Sr₅EuMg₂Ag₄ (I4/mmm) by r2SCAN meta-GGA → magnetic moment per atom 0.6 μB per atom
Ga₃Al₂N₅ (I-4m2), at 4 GPa by r²SCANh → calculated lowest direct band-gap energy E_dir 3.821 eV; vs experimental value: Al0.4Ga0.6N (alloy, wurtzite, P63mc): band gap = 4.22 eV (film, 295 K, optical transmission)
HfSn2S2Se4 (P3m1) by r2SCAN meta-GGA → calculated lowest direct band-gap energy E_dir 1.325 eV
CsCl-type AuMg, +0.75% biaxial strain in the (001) plane by MACE-MPA-0 (machine-learned potential) → E_strain 0.398 meV atom⁻¹, mean in-plane stress (negative in compression) 0.472 GPa
Sc₄Zr₂ZnGaC₂ (I4/mmm) by PET-MAD-S 1.6 (machine-learned potential) → V/N 18 A^3/atom
2H delafossite YCuO₂, +2.4% shear strain between [11-20] and [1-100] by r2SCAN meta-GGA → mean NN distance 1.924 Å, shortest center-to-vertex distance in the Y coordination polyhedron 2.272 Å, distance from yttrium to the furthest atom in its first coordination sphere 2.293 Å
K2SnBr4 (C2/m) by DFT-LDA → formation energy per atom -1.6 eV atom⁻¹
ZrTiAg (I4mm), +2% uniaxial strain along [100] by DFT (PBEsol) → V/N 19 A^3/atom